Computed values

At the revPBE level, orthorhombic PtHfSi₂ (100) (#31) (8.2 Å film) shows a work function Φ of 4.03 eV. At the GGA-PBEsol level, tetragonal Ta₂Si (101) (#140) (9.8 Å film) shows a work function Φ of 3.88 eV. At the PBEsol+D3(BJ) level, a neutral In vacancy (site 2 of 2) in a sheet of BiIn2SbTe6 (20-atom cell) (remark: doubtful) shows a work function Φ of 4.60 eV. According to GGA-PBE, monoclinic SnCdAg₂ (010) (#11) (7.2 Å film) has a work function Φ of 4.32 eV. According to GGA-PBEsol, the (110) surface of half-Heusler ZrNiSn (F-43m) (6.4 Å film) has a work function Φ of 4.17 eV. At the GGA-PBE level, cubic Ga₂RuLi (110) (#225) (4.3 Å film) shows a work function Φ of 3.80 eV. According to GGA-PBE, rock-salt ScN (110) (11.1 Å film) has a work function Φ of 3.13 eV. At the rSCAN level, monoclinic ordered Sn₀.₅Ge₀.₂₅Si₀.₂₅ (010) (#8) (5.5 Å film) shows a work function Φ of 4.35 eV. According to RPBE, orthorhombic ordered Zr₀.₅Ti₀.₅Si (100) (#31) (5.6 Å film) has a work function Φ of 3.76 eV. According to GGA-PBEsol, cubic Sn₂Ir (110) (#225) (4.5 Å film) has a work function Φ of 4.60 eV. At the GGA-PBE level, orthorhombic BiSn (001) (#64) (6.5 Å film) shows a work function Φ of 3.85 eV. According to GGA-PBEsol, tetragonal NiCoSi₄ (101) (#123) (6.2 Å film) has a work function Φ of 5.05 eV. Experiment gives the (110) surface of Mo (Im-3m) a work function of 4.95 eV ((110) face). According to GGA-PBEsol, the (110) surface of Mo (Im-3m) (13.4 Å film) has a work function Φ of 4.64 eV. In experiments on Ti (P63/mmc), the work function is 4.33 eV (clean surface in vacuum). According to DFT-LDA, α-Ti (101̄0) (15.1 Å film) has a work function Φ of 3.92 eV. At the GGA-PBE level, orthorhombic NiPtSi₂ (100) (#31) (7.0 Å film) shows a work function Φ of 4.84 eV. At the GGA-PBE level, monoclinic ordered CoGe₀.₅Si₀.₅ (100) (#4) (4.5 Å film) shows a work function Φ of 4.54 eV.